DFT results

According to RPBE, a (001) slab of Al2 Cu1 in Immm, #71 (thickness t = 12.4 Å) has a mean density of states in a window of roughly ±0.2 eV centred on E_F of 0.305 states/eV per atom. According to PBE, a neutral Rb vacancy (8-fold site) in Hf2 O5 Rb2 in P4/mmm, #123 (vs. pure elements, 36 atoms/cell) has an energy of formation of 3.2 eV. At the LDA level, a (110) slab of C1 Si4 in C2/m, #12 (thickness t = 9.5 Å) shows a WF of 4.5 eV. At the SevenNet-l3i5 (machine-learned potential) level, Ga3Al2P3As2 in Imm2 shows a polycrystalline shear modulus in the Voigt-Reuss-Hill approximation of 35.97 GPa and a Young's modulus (Voigt–Reuss–Hill average) of 92.52 GPa. According to PET-OMAD-S (machine-learned potential), Al3 Ga1 N6 Sc2 in C2/m, #12 has a heat of formation of -1.4 eV/atom. According to PBEsol, CdIn6As4Sb3 in P1 (close pair) (remark: doubtful: it includes the strain energy of another functional's geometry) has an E_int of the pair (< 0 for attraction) of 0.102 eV. According to PBEsol, Au5 Cu1 Ni6 in Pmm2, #25 has a calculated band gap of 0.0 eV. According to PBEsol, a neutral Sn vacancy in half-Heusler MgCuSn (24-atom host supercell) (remark: doubtful) has a mean density of states in a window of roughly ±0.4 eV centred on E_F of 0.372 states/eV per atom. At the PBE level, a (010) slab of Ge1 O4 Si1 in Cmmm, #65 (thickness t = 12.3 Å) shows a conduction band minimum below the vacuum level of 5.4 eV. At the PBE+D3(BJ) level, Sb substituting for Nb in NbWS2Se2 in P3m1 (1 in 4) shows a substitution energy of 4.2 eV. At the PBE level, a (001) slab of Al2 In1 O6 Sc1 in P2_1/c, #14 (thickness t = 5.1 Å) shows a specific surface energy of 0.9 J m⁻². At the PBE level, MoWO6 in P4mm shows a calculated energy gap between occupied and unoccupied states of 0.080 eV. At the SevenNet-0 (machine-learned potential) level, Se4 Sn1 Ti1 in Imma, #74 shows a polycrystalline shear modulus in the Voigt-Reuss-Hill approximation of 11.47 GPa and a Young's modulus (Voigt–Reuss–Hill average) of 30.18 GPa. At the PBE+D3(BJ) level, S4 Sn1 V1 in P2/m, #10 shows a mean density of states in a window of roughly ±0.2 eV centred on E_F of 0.444 states/eV per atom, a spin polarization ratio near the Fermi energy of 57.96 % and a largest atomic spin magnetic moment of 0.717 Bohr magnetons. At the PBE level, the (100) surface of β-Sn in I41/amd (11.9 Å film) (remark: doubtful: the k-mesh, or the interpolation on it, may be too coarse) shows a mean density of states in a window of roughly ±0.2 eV centred on E_F of 0.567 states/eV per atom. According to PBEsol, a (001) slab of epsilon-FeSi (thickness t = 8.8 Å) has a mean nearest-neighbour distance of 2.288 Å, a slab thickness between the outermost nuclei of 7.375 Å and a minimum nearest-neighbour distance of 2.267 Å. At the PBEsol level, the (100) surface of Fe2Ni3 in C2/m (7.2 Å film) shows a mean density of states in a window of roughly ±0.2 eV centred on E_F of 1.123 states/eV per atom, a spin polarization ratio near the Fermi energy of -71.60 % and a largest atomic spin magnetic moment of 2.854 Bohr magnetons. At the PBE+D3(BJ) level, monoclinic GaAlO3 in C2/m, #12 shows a calculated largest gap near E_F of 3.265 eV and a calculated energy gap between occupied and unoccupied states of 3.265 eV. As measured, GaAlO3 (alloy, R-3c) has a band gap of 6.45 eV (film, XPS energy-loss onset). At the PBE level, a neutral Hf vacancy in a sheet of Hf1 Pt1 S6 Zr1 (36-atom host supercell) shows a valence band maximum below the vacuum level of 6.5 eV. At the PW91 level, neutral La on the Y site (next to 12 Al, 2 La and 2 Y) in Al8 La1 Y3 in P-4m2, #115 (24-atom host supercell) shows a mean density of states in a window of roughly ±0.4 eV centred on E_F of 0.525 states/eV per atom. According to WC, a (110) slab of C1 N1 Zr2 in P4/mmm, #123 (thickness t = 9.3 Å) has a calculated band gap of 0.0 eV. At the GFN1-xTB (tight binding) level, Ge3 Si5 Sn2 in R3m, #160 shows a stiffness matrix element C44 of 26.62 GPa, a Poisson's ratio from the Hill-averaged bulk and shear moduli of 0.334 and an estimated Vickers hardness (empirical correlation) of 3.892 GPa. According to r2SCAN, rocksalt YP has a V/N of 23 A^3/atom. In the lab, it shows a volume of 22.69 Å³/atom (diffraction). At the PBEsol level, a neutral As interstitial in CuPt-ordered GaAlAs2 in R3m, #160 (28-atom host supercell) shows a max. displacement of host atoms of 1.289 Å. At the r2SCAN+D3(BJ) level, a (010) slab of Br1 Cd1 S2 Sb1 in C2/m, #12 (thickness t = 5.9 Å) shows a valence band maximum below the vacuum level of 6.0 eV. According to PBEsol, a (001) slab of o-ZrRuP (thickness t = 14.6 Å) has a specific surface energy of 2.6 J m⁻². At the HSE06@PBE level, a sheet of 1T-HfS2 in P-3m1 (2 layers) shows a conduction band minimum below the vacuum level of 4.8 eV. According to PBEsol, a neutral P vacancy (site 3 of 6) in Al2 Ga1 In3 P6 in P3m1, #156 (36-atom host supercell) (remark: doubtful: the moment doesn't fit the electron count, so bands are partly filled on this k-mesh) has a net spin magnetic moment per cell of 0.501 Bohr magnetons and a largest atomic spin magnetic moment of 0.052 Bohr magnetons. At the LDA level, a sheet of S1 Sb2 Se1 Te1 in R3m, #160 (3-layer slab) (remark: doubtful) shows a conduction band minimum below the vacuum level of 4.9 eV. According to HSE06@PBE, Ge1 O2 in I4_1/amd, #141 has a calculated band gap of 4.2 eV. As measured, Ge1 O2 (rutile, P42/mnm) has a band gap of 4.68 eV (10 K, optical absorption). At the PBEsol level, Sc2AlInSi4O14 in C2 shows a heat of formation of -2.9 eV/atom. At the HSE06@PBE level, a (11-20) slab of Cd1 Se2 Zn1 in P3m1, #156 (thickness t = 4.1 Å) shows a calculated band gap of 3.3 eV. As measured, bulk Cd1 Se2 Zn1 (alloy, F-43m) has a band gap of 2.1 eV (experimental value quoted from Adachi's 2009 compilation).